Simulation summary

r2SCAN predicts that the (110) Si4ON4 surface (#26) has a valence band maximum below the vacuum level of 6.2 eV.
HSE06 predicts that ordered BaZr0.75Ti0.25O3 (#107) has a computed VBM–CBM gap of 4.2 eV.
Experimentally, TbCrO4 (I41/amd) has a volume of 13.44 Å³/atom (diffraction). r2SCAN+rVV10 predicts that zircon-type terbium chromate(V) has a V/N of 13 Å³/atom.
r2SCAN predicts that the (10-11) surface of Ba3IrN3 (P63/m) has an electron work function of 2.0 eV.